Computed values

| compound | symmetry | system | method | remark | result | expt. |
|---|---|---|---|---|---|---|
| trigonal strontium silver telluride (SrAg₂Te₂) | P3̄m1 | (112̄0) surface plane, 11.6 Å thin film | PBEsol | - | E_vac − E_CBM 3.2 eV | - |
| rhombohedral intermetallic Ca₂YAl₉ | R3̄m | neutral aluminum vacancy (V_Al) (site 1 of 3), 48-atom supercell, elemental reference states | r2SCAN | - | formation enthalpy 1.5 eV | - |
| SrMgCu2Si2 | P-3m1 | neutral Cu-on-Si antisite, 24-atom cell, from the pure elements | SevenNet-l3i5 (machine-learned potential) | - | formation enthalpy 0.5 eV | - |
| tetragonal intermetallic Ca₅Mg₄Al(101) slab | P4/mmm | 7.6 Å thin film | LDA | doubtful | electronic DOS in a window of about ±0.2 eV centered on the Fermi energy 0.985 states/eV per atom | - |
| orthorhombic LiSb₃O₄Cl₂(110) slab | Amm2 | 7.5 Å thin film | TM | - | ionization potential (IP) 6.1 eV | - |
| hexagonal intermetallic Ag₃Sn | P6₃/mmc | - | PBEsol | - | atomic volume 18 Å³ per atom | Ag3Sn (Pmmn): volume 18.49 Å³/atom (diffraction) |
| orthorhombic intermetallic V₁₁Fe | Immm | - | SevenNet-l3i5 (machine-learned potential) | - | compression modulus 164 GPa | - |
| hexagonal intermetallic AuCu₆Sn₅ | P6̄m2 | neutral copper vacancy (V_Cu) (site 2 of 3), 36-atom supercell, elemental reference states | r2SCAN | - | formation enthalpy 0.5 eV | - |
| intermetallic ZrAu₂ | - | (100) surface slab, approximately 7 Å thick, with Pd on the outermost Au sites | PBEsol | - | electronic DOS in a window of about ±0.2 eV centered on the Fermi energy 1.232 states/eV per atom | - |
| orthorhombic zinc vanadium oxide (ZnV₂O₆) | Amm2 | neutral oxygen vacancy (Vac_O) (2-fold site), 36-atom simulation cell | PBEsol | doubtful: the moment doesn't fit the electron count, so bands are partly filled on this k-mesh | total magnetization of the cell 1.01 Bohr magnetons; largest on-site spin moment 0.721 Bohr magnetons | - |
| BaIn4Ge2 | P42/mnm | - | HSE06 | - | electronic DOS in a window of about ±0.4 eV centered on the Fermi energy 0.421 states/eV per atom | - |
| cubic intermetallic NpIn₃ | Pm3̄m | yttrium at the neptunium position (Y_Np), sublattice concentration 1/8 | PBEsol | - | a-axis length 4.551 angstrom; average bond length at the dopant site (12 nearest neighbors) 3.235 angstrom; lattice volume change on a per-atom basis 0.241 % | - |